Simulation summary

[r²SCAN+rVV10] alpha-potassium ytterbium tungstate: theoretical electronic band gap = 1.04 eV
[r²SCAN0] vacancy-ordered double perovskite rubidium hexabromotellurate, r2SCAN+rVV10 optimized structure: theoretical electronic band gap = 3.16 eV; vs measured: optical gap 2.19 eV (optical)
[r2SCAN] antifluorite sodium sulfide: theoretical electronic band gap = 3.09 eV
[HSE06] orthorhombic barium orthosilicate [Pnma]: theoretical electronic band gap = 6.43 eV
[an optimally tuned hybrid] α-alumina [R3̄c], at the r2SCAN geometry: theoretical electronic band gap = 9.85 eV; vs measured: band gap 9.0 eV (α (corundum), approximate value)
[G₀W₀@r²SCAN, plus r²SCAN's shift by spin-orbit coupling] monoclinic GeP [C2/m], on the r2SCAN+rVV10 structure: theoretical electronic band gap = 1.21 eV; vs measured: band gap 0.9 eV
[r²SCAN0] BaLiB₉O₁₅ [R3̄c], at the r2SCAN geometry: theoretical electronic band gap = 8.42 eV
[HSE06+D3] Nd2Te3 [Pnma] (remark: 4f levels left out): theoretical electronic band gap = 0.19 eV; vs measured: Nd2Te3 (Th3P4 type, I-43d): band gap 0.6 eV
[PBE0] NbCuCs₂Se₄ [Fddd], r2SCAN+rVV10 optimized structure: theoretical electronic band gap = 3.25 eV
[rVV10] ZrS3 [P21/m]: theoretical electronic band gap = 1.16 eV; vs measured: optical gap 2.17 eV (monoclinic, single crystal, optical transmission)
[HSE06+D3] Ag₂KSbS₃ [P1̄]: theoretical electronic band gap = 2.51 eV
[CAM-B3LYP] InBiBa₂Se₅ [Cmc2₁], r2SCAN+rVV10 optimized structure: theoretical electronic band gap = 4.16 eV; vs measured: band gap 1.4 eV
[BLYP] ZnCs₂Ge₃Te₈ [P2₁2₁2₁] (remark: it relaxed far from the starting structure): theoretical electronic band gap = 0.54 eV; vs measured: band gap 1.07 eV (orthorhombic)
[HLE17] cotunnite-type lead bromide [Pnma], r2SCAN+rVV10 optimized structure: theoretical electronic band gap = 3.95 eV; vs measured: band gap 4.1 eV (8 K, two-photon excitation spectroscopy)
[r2SCAN] Zn4Si2O7(OH)2·H2O [Imm2]: theoretical electronic band gap = 3.83 eV
[B3LYP] InGdBa₂Se₅ [Cmc2₁], r2SCAN+rVV10 optimized structure: theoretical electronic band gap = 2.32 eV; vs measured: band gap 2.24 eV (diffuse reflectance)
[r²SCANh] cubic spinel germanium nitride, at the r2SCAN geometry: theoretical electronic band gap = 3.38 eV
[PBE0] spinel CdYb₂S₄: theoretical electronic band gap = 2.81 eV; vs measured: optical gap 2.5 eV (spinel, approximate, optical absorption)
[HSE06+D3] A15 V3Ge [Pm-3n]: theoretical electronic band gap = 0.00 eV; vs measured: band gap 0 eV (a metal, no gap)
[r²SCAN+rVV10] K4Nb2S11 [Pca21]: theoretical electronic band gap = 1.62 eV
[CAM-B3LYP] NaAsSe2 [Pbca], on the r2SCAN+rVV10 structure: theoretical electronic band gap = 4.10 eV; vs measured: NaAsSe2 (Pc): band gap 1.75 eV (powder, optical absorption edge)
[r²SCANh] ZrSnS3 [Pnma]: theoretical electronic band gap = 1.76 eV; vs measured: band gap 1.16 eV (powder, optical measurement)
[BLYP] CuBaSeF [P4/nmm]: theoretical electronic band gap = 1.22 eV; vs measured: band gap 3.0 eV (P4/nmm, 298 K, bulk, undoped)
[HISS] 2H-molybdenum diselenide [P6₃/mmc], r2SCAN+rVV10 optimized structure: theoretical electronic band gap = 1.49 eV; vs measured: band gap 1.09 eV (indirect, bulk)